First-principles data

When unstrained FeAl (Pm-3m) is measured, the ordered moment is 0 μB (for Fe). At the DFT-PBE level, FeAl (iron monoaluminide) (space group Pm-3m) (+1% biaxial strain parallel to (001)) shows a N(E) within ~0.2 eV of E<sub>F</sub> of 1.131 states/eV per atom, a mean Fermi velocity ⟨v<sub>F</sub>⟩ of 2.970 10⁵ m/s, a spin polarization around the Fermi energy of -77.86 %, a largest on-site spin moment of 0.762 μ_B, an elastic strain energy of 1.612 meV per atom and a half-trace of the in-plane stress tensor (compression negative) of 2.156 GPa.
At the DFT-PBEsol level, dyscrasite (Ag<sub>3</sub>Sb) (space group Pmm2) (+1% biaxial strain parallel to (001), zero out-of-plane strain) shows a N(E) within ~0.2 eV of E<sub>F</sub> of 0.279 states/eV per atom and a half-trace of the in-plane stress tensor (compression negative) of 2.025 GPa.
At the optB88-vdW level, L12 TiZn<sub>3</sub> (space group Pm-3m) (lattice parameters set to TiPd<sub>3</sub> values) shows a N(E) within ~0.2 eV of E<sub>F</sub> of 0.828 states/eV per atom, a mean Fermi velocity ⟨v<sub>F</sub>⟩ of 3.414 10⁵ m/s, a VRH shear modulus G of 54.92 GPa, an aggregate Young's modulus Y (VRH) of 140.9 GPa, an elastic stiffness c11 of 145.2 GPa and an elastic stiffness c12 of 89.28 GPa.
At the revPBE level, AuInSn<sub>3</sub> (space group Cc) shows a N(E) within ~0.2 eV of E<sub>F</sub> of 0.432 states/eV per atom.